Simulation summary

1. GaAl2P2Sb in I-4m2: GGA-PBEsol (remark: without LO-TO splitting) highest Γ-point phonon frequency 412 1/cm
2. Rh2O3(II)-type gallium oxide, +0.5% biaxial strain in the (010) plane: HSE06 hybrid DFT (remark: without LO-TO splitting) highest Γ-point phonon frequency 732 1/cm [measured: unstrained Ga2O3 (beta, monoclinic, C2/m): highest zone-centre phonon = 767.3 cm⁻¹ (293 K, polarized micro-Raman)]
3. Si7C in Amm2, +2.25% shear strain between [100] and [001]: r2SCAN meta-GGA (remark: without LO-TO splitting) highest Γ-point phonon frequency 628 1/cm
4. SrAu6F8 in R-3: PET-MAD-S 1.6 (machine-learned potential) (remark: without LO-TO splitting) highest Γ-point phonon frequency 392 1/cm